formula, space group, system, theory, remark, result, measured
YbB6, Pm-3m, -, optB86b-vdW, -, cell length a 4.113 Å, "a = 4.145 Å (CaB6 type, single crystal, X-ray diffraction)"
pyrite-type NiSe2, Pa-3, -, r²SCAN-L, -, enthalpy of formation -0.24 eV atom⁻¹, "formation enthalpy = -108.9 kJ/mol (298 K, quoted from Gmelin's Handbook of Inorganic Chemistry)"
hexagonal As2 In2 Sr1, P63/mmc, -, vdW-DF3-opt2, -, rigidity modulus μ of the isotropic aggregate 29.3 GPa; Young's modulus (isotropic average) 72.6 GPa; aggregate Poisson's ratio 0.240; elastic stiffness c11 87.8 GPa; elastic stiffness c12 25.6 GPa; elastic stiffness c13 26.9 GPa, -
D8m Mo5Si3, -, -, revTPSS, -, average volume per atom 14.1 Å3/atom, volume = 14.17 Å³/atom (diffraction)
rutile FeF2, -, -, vdW-DF2, -, bulk modulus B 93 GPa, "bulk modulus = 103.7 GPa (298 K, from measured elastic constants)"
orthorhombic Al1 Cl1 O1, Pmmn, -, optB88-vdW, -, enthalpy of formation -2.65 eV atom⁻¹, "formation enthalpy = -794.8 kJ/mol (powder, 298 K, solution calorimetry)"
monoclinic Ce1 Na1 P2 Se6, P21/c, -, MS2, -, m_spin(Ce) 1.00 μB, -
rock-salt BaSe, Fm-3m, -, vdW-DF-cx, without LO-TO splitting, top zone-centre optical mode 110 cm-1, highest zone-centre phonon = 100 cm⁻¹ (infrared reflection TO mode)
tetragonal TlInSe2, -, -, MS2, -, bulk modulus B 28 GPa, -
VMoO5, P4/n, -, r2SCAN, -, m_spin(V) 0.61 μB, "ordered moment = 0.41 μB (for V, 2 K, neutron powder diffraction)"
orthorhombic Ba3 Se7 Th1, Imm2, lattice parameters and atomic positions from r2SCAN+rVV10, r²SCANh, -, theoretical band gap 1.76 eV, -
cubic CdTe, -, lattice parameters and atomic positions from r2SCAN+rVV10, PBEsol, on the structure from r²SCAN+rVV10, high-frequency dielectric constant 9.15, "electronic permittivity = 7.1 (zincblende, 300 K)"
perovskite KNiF3, -, -, r²SCAN0, -, rigidity modulus μ of the isotropic aggregate 49.4 GPa; Young's modulus (isotropic average) 126 GPa; aggregate Poisson's ratio 0.274; elastic stiffness c11 178 GPa; elastic stiffness c12 49.8 GPa; elastic stiffness c13 49.8 GPa, "shear modulus = 45.6 GPa (VRH average of elastic constants of Rousseau et al.), Poisson's ratio = 0.273 (perovskite, 298 K, Hill average of measured single-crystal constants, ultrasonic pulse)"
beta-LiGaO2, -, -, HSE06+D3, -, average volume per atom 10.4 Å3/atom, volume = 10.75 Å³/atom (diffraction)
C15 ScIr2, Fd-3m, -, BLYP, -, enthalpy of formation -0.85 eV atom⁻¹, "formation enthalpy = -198.9 kJ/mol (powder, direct synthesis calorimetry)"
ZnBr2, I41/acd, -, vdW-DF3-opt2, -, average volume per atom 28.5 Å3/atom, volume = 29.42 Å³/atom (diffraction)
AlB2-type ZrB2, -, -, LAK, -, rigidity modulus μ of the isotropic aggregate 242 GPa; Young's modulus (isotropic average) 543 GPa; aggregate Poisson's ratio 0.124; elastic stiffness c11 581 GPa; elastic stiffness c12 50.7 GPa; elastic stiffness c13 116 GPa, "shear modulus = 220 GPa (ceramic, >95% dense), Young's modulus = 503 GPa (hexagonal), Poisson's ratio = 0.11 (polycrystal), C11 = 568 GPa (hexagonal), C12 = 56.9 GPa (single crystal, 300 K), C13 = 121 GPa (hexagonal)"
AlB2-type LuB2, P6/mmm, -, vdW-DF3-opt2, -, enthalpy of formation -0.73 eV atom⁻¹, -
double perovskite Ca3WO6, -, -, HSE06, -, theoretical band gap 4.76 eV, "band gap = 3.6 eV (powder, diffuse reflectance)"
montebrasite (LiAl(PO4)(OH)), -, -, PBE+D3, -, theoretical Eg^dir 5.99 eV, -
triclinic Cu6 La4 Mn1 S10, P-1, -, LDA, -, average volume per atom 18.0 Å3/atom, volume = 19.36 Å³/atom (diffraction)
tetragonal I4 Se1 Tl6, P4/mnc, -, rev-vdW-DF2, -, average volume per atom 37.5 Å3/atom, volume = 37.04 Å³/atom (diffraction)
cubic Laves phase YAl2, -, -, r²SCANh, -, average volume per atom 20.1 Å3/atom, -
defect chalcopyrite ZnIn2Te4, -, -, vdW-DF2, -, average volume per atom 38.3 Å3/atom, -
Fe2P, P-62m, -, HSEsol, in its own antiferromagnetic order, net magnetic moment μ 0.00 μB/atom, "saturation moment per atom = 0.9567 μB (hexagonal Fe2P type, magnetisation)"
akermanite Ca2MgSi2O7, -, -, r²SCANh, -, cell length a 7.807 Å; lattice parameter c 4.976 Å, "a = 7.843, c = 5.01 Å (melilite, 298 K, X-ray diffraction)"
c-In2O3, -, -, optB86b-vdW, -, elastic stiffness c33 230 GPa; elastic stiffness c44 58.1 GPa; elastic stiffness c66 58.1 GPa, -
rock-salt TmAs, Fm-3m, -, HSE06, -, enthalpy of formation -1.72 eV atom⁻¹, formation enthalpy = -72.8 kcal/mol (NaCl structure)
cubic BAs, F-43m, -, HSE06, -, elastic stiffness c33 296 GPa; elastic stiffness c44 161 GPa; elastic stiffness c66 161 GPa, "C44 = 149 GPa (zinc blende, single crystal, 300 K, picosecond ultrasonics with literature bulk modulus)"
orthorhombic Cs1 Cu1 S3 Zr1, Cmcm, -, r2SCAN, -, E_coh 4.69 eV atom⁻¹, -
rock-salt LiF, -, -, PBEsol, -, theoretical band gap 9.02 eV, "band gap = 13.7 eV (single crystal, optical absorption)"
orthorhombic Ge1 Li2 O3, Cmc21, -, PBE+D3, -, high-frequency dielectric constant 3.06, -